Calculated properties

According to PET-OMat-S (machine-learned potential), Nb$_{4}$AlN$_{5}$ (C2/m) (-3% (100) biaxial strain) has a volume of 10.2 Å³/atom.
According to PBE, Al has a volume of 16.5 Å³/atom. Experimentally, it has a volume of 16.41 Å³/atom (diffraction).
According to PBE, BiSbO$_{2}$Se$_{2}$ (Cmmm) has a volume of 21.6 Å³/atom.
According to LDA, Ge$_{3}$Si (P$\bar{6}$m2) (-3% [0001] uniaxial strain) has a volume of 21.4 Å³/atom.
According to PBE, Co$_{3}$PtSi$_{4}$ (R3) has a volume of 11.8 Å³/atom.
At the PBE level, FeRhPdNi (Pmmm) shows a volume of 13.3 Å³/atom.
According to PBE+D3(BJ), IrPtO$_{4}$ (P$\bar{3}$m1) (+0.8% (0001) biaxial strain) has a volume of 12.0 Å³/atom.
At the WC level, ScInN2 (R-3m) (-2.4% biaxial strain in the (0001) plane) shows a volume of 11.6 Å³/atom.